formula, space group, system, experiment, theory, remark, result
LaLuCu2O2Se2, "P4mm, tetragonal", -2.4% uniaxial strain along [100], -, r2SCAN, -, lattice constant c 8.873 Å; density 7.796 g/cm³; mean distance to the nearest neighbour 2.360 Å; shortest distance from Se to its first shell of neighbours 2.480 Å; longest distance from Se to its first shell of neighbours 2.514 Å; mean transverse strain 0.733 %
KNaSnF6, "P312, trigonal", -, -, r2SCAN, doubtful: two programs disagree under PBEsol, lattice constant c 5.416 Å
Sc3CoAl3Ge2, "P-62m, hexagonal", +0.5% biaxial strain in the (10-10) plane, -, r2SCAN, -, lattice constant c 3.987 Å; density 4.585 g/cm³; mean distance to the nearest neighbour 2.586 Å; shortest distance from Al to its first shell of neighbours 2.516 Å; longest distance from Al to its first shell of neighbours 2.667 Å; strain normal to the (10-10) plane -0.268 %
Sc5Co4Ni, "P4/mmm, tetragonal", +2.4% uniaxial strain along [100], -, r2SCAN, doubtful: two programs disagree under PBEsol, lattice constant c 15.55 Å
CaMg2Ag2, I4/mmm, -1% biaxial strain in the (100) plane, -, r2SCAN, -, lattice constant c 12.44 Å; density 4.373 g/cm³; mean distance to the nearest neighbour 2.857 Å; shortest distance from Ag to its first shell of neighbours 2.694 Å; longest distance from Ag to its first shell of neighbours 2.788 Å
Mg2Hg5S7, "R3m, rhombohedral", -, -, HSE06, doubtful: two programs disagree under PBEsol, lattice constant c 70.63 Å
AgCd2AlTe4, "I-42m, tetragonal", at 1.5 GPa, -, HSE06, doubtful: two programs disagree under PBEsol, lattice constant c 12.46 Å
ilmenite-type calcium stannate, -, -3% uniaxial strain along [11-20], "unstrained CaSnO3 (R-3): a = 5.487, c = 15.287 Å (diffraction); unstrained CaSnO3 (perovskite type, Pnma): density 5.572 g/cm³ (X-ray cell volume)", HSE06, -, lattice constant c 15.44 Å; density 5.192 g/cm³; mean distance to the nearest neighbour 2.086 Å; shortest distance from Ca to its first shell of neighbours 2.271 Å; longest distance from Ca to its first shell of neighbours 2.502 Å; mean transverse strain 1.073 %
AgAl3As2Te2, "P-4m2, tetragonal", -0.8% biaxial strain in the (100) plane, -, r2SCAN, -, lattice constant c 12.31 Å; density 4.684 g/cm³; mean distance to the nearest neighbour 2.545 Å; shortest distance from Ag to its first shell of neighbours 2.756 Å; longest distance from Ag to its first shell of neighbours 2.762 Å; strain normal to the (100) plane 0.559 %
Al5N2P3, "R3m, rhombohedral", -, -, r2SCAN, doubtful, lattice constant c 44.26 Å
CuAu-type copper indium sulfide, -, +3% biaxial strain in the (100) plane, "unstrained CuInS2 (chalcopyrite, I-42d): density 4.74 g/cm³ (298 K); unstrained CuInS2 (P-4m2): a = 3.932, c = 5.498 Å (single crystal, single-crystal X-ray diffraction)", r2SCAN, -, lattice constant c 5.653 Å; density 4.574 g/cm³; mean distance to the nearest neighbour 2.385 Å; shortest distance from S to its first shell of neighbours 2.339 Å; longest distance from S to its first shell of neighbours 2.526 Å; strain normal to the (100) plane -2.224 %
Fr2NbOF5, "I4mm, tetragonal", -1.5% uniaxial strain along [100], -, r2SCAN, -, lattice constant c 9.959 Å; density 5.234 g/cm³; mean distance to the nearest neighbour 2.212 Å; shortest distance from F to its first shell of neighbours 1.955 Å; longest distance from F to its first shell of neighbours 2.089 Å; mean transverse strain 0.576 %
ZnC4H4SeS3, "P1, triclinic", -, -, PBEsol, doubtful, lattice constant c 7.537 Å
theta-tantalum nitride, -, +1.5% biaxial strain in the (10-10) plane, "unstrained TaN (P-6m2): a = 2.938, c = 2.883 Å (diffraction); unstrained TaN (phase not stated): density 14.4 g/cm³", r2SCAN, -, lattice constant c 2.928 Å; density 14.70 g/cm³; mean distance to the nearest neighbour 2.231 Å; shortest distance from Ta to its first shell of neighbours 2.231 Å; longest distance from Ta to its first shell of neighbours 2.252 Å; strain normal to the (10-10) plane -0.758 %
Ag5Al, "P4/mmm, tetragonal", -1.5% uniaxial strain along [100], -, r2SCAN, -, lattice constant c 12.03 Å; density 9.310 g/cm³; mean distance to the nearest neighbour 2.821 Å; shortest distance from Ag to its first shell of neighbours 2.772 Å; longest distance from Ag to its first shell of neighbours 2.934 Å; mean transverse strain 0.526 %
FeRh2In, "P4/mmm, tetragonal", -3% uniaxial strain along [100], -, r2SCAN, -, lattice constant c 6.267 Å; density 10.52 g/cm³; mean distance to the nearest neighbour 2.645 Å; shortest distance from In to its first shell of neighbours 2.768 Å; longest distance from In to its first shell of neighbours 3.166 Å; mean transverse strain 1.240 %